[r2SCAN meta-GGA] B2 RuV: atomic volume = 13.4 A^3/atom [expt.: volume 13.50 Å³/atom (diffraction)]
[r2SCAN meta-GGA] ZrCrAl intermetallic (space group Amm2, #38): atomic volume = 17.6 A^3/atom
[r2SCAN meta-GGA] Ba₈Mg₂In intermetallic (space group C2/m, #12): atomic volume = 51.0 A^3/atom
[r2SCAN meta-GGA] RhPTe (space group Pca2₁, #29): atomic volume = 18.7 A^3/atom
[r2SCAN meta-GGA] Mg16Al12Ge (space group R3m): atomic volume = 19.6 A^3/atom
[r2SCAN meta-GGA] La₂Pt₄AgAl₃ intermetallic (space group P-4m2, #115): atomic volume = 19.8 A^3/atom
[r2SCAN meta-GGA] Y₅Sc₄ intermetallic (space group I4/mmm, #139): atomic volume = 29.7 A^3/atom
[r2SCAN+rVV10] La₅Si₂Te₂ (space group Cmce, #64): atomic volume = 29.9 A^3/atom
[r2SCAN+rVV10] C₁₀H₁₀N₂NiS₈ (space group P2₁/c, #14): atomic volume = 13.1 A^3/atom
[r2SCAN+rVV10] FeTa2S4 (space group P-3m1): atomic volume = 16.8 A^3/atom
[r2SCAN meta-GGA] LaAu₈Al₂ intermetallic (space group P-1, #2): atomic volume = 18.8 A^3/atom
[r2SCAN+rVV10] γ-CsPbI3 (space group Pnma): atomic volume = 46.7 A^3/atom [expt.: volume 44.51 Å³/atom (295 K, diffraction)]
[r2SCAN+U] cesium rubidium plutonium fluoride (Cs₂RbPuF₆) (space group Fm-3m, #225): atomic volume = 24.0 A^3/atom
[r2SCAN+rVV10] C₂₆H₂₄Cl₆Ga₂P₂ (space group P-1, #2): atomic volume = 12.3 A^3/atom
[r2SCAN meta-GGA] ZnCuSi₄O₁₀ (space group P4/ncc, #130): atomic volume = 11.8 A^3/atom
[r2SCAN meta-GGA] Mn₂PdAu₃ intermetallic (space group Cmmm, #65): atomic volume = 16.3 A^3/atom
[r2SCAN meta-GGA] Zr5Mn (space group P4/mmm): atomic volume = 21.9 A^3/atom
[r2SCAN meta-GGA] TiCu4Au (space group F-43m): atomic volume = 13.1 A^3/atom
[r2SCAN meta-GGA] Ga3O3N (space group Pm): atomic volume = 12.8 A^3/atom
[r2SCAN meta-GGA] Ag9BS6 (space group P1): atomic volume = 18.7 A^3/atom
[r2SCAN+U] magnesium cobalt aluminum oxide (Mg₁₄CoAlO₁₆) (space group P4/mmm, #123): atomic volume = 9.3 A^3/atom
[r2SCAN meta-GGA] ytterbium magnesium cadmium phosphide (YbMgCdP₂) (space group P3m1, #156): atomic volume = 21.3 A^3/atom
[r2SCAN meta-GGA] Hf₄AuGa₃ intermetallic (space group Pmm2, #25): atomic volume = 18.9 A^3/atom
[r2SCAN meta-GGA] TiCuAgZn intermetallic (space group F-43m, #216): atomic volume = 14.6 A^3/atom
[r2SCAN meta-GGA] MgZr₄Au₅ intermetallic (space group P4/mmm, #123): atomic volume = 19.3 A^3/atom
[r2SCAN meta-GGA] CoRhPd intermetallic (space group I4mm, #107): atomic volume = 13.5 A^3/atom
[r2SCAN+U] Ga₂MnTeO₈ (space group Cmmm, #65): atomic volume = 10.2 A^3/atom
[r2SCAN meta-GGA] Y₁₁Rh₄Ga₉ intermetallic (space group Cmmm, #65): atomic volume = 21.7 A^3/atom
[r2SCAN meta-GGA] scandium magnesium indium nitride (Sc₂MgInN) (space group P4/mmm, #123): atomic volume = 17.2 A^3/atom
[r2SCAN+rVV10] C₁₁H₉ClO₄ (space group P2₁, #4): atomic volume = 9.4 A^3/atom
[r2SCAN+rVV10] In₂Fr₂As₂O (space group C2/m, #12): atomic volume = 30.3 A^3/atom
[r2SCAN meta-GGA] Ca₆Ir₇Al₁₆ intermetallic (space group Fm-3m, #225): atomic volume = 17.3 A^3/atom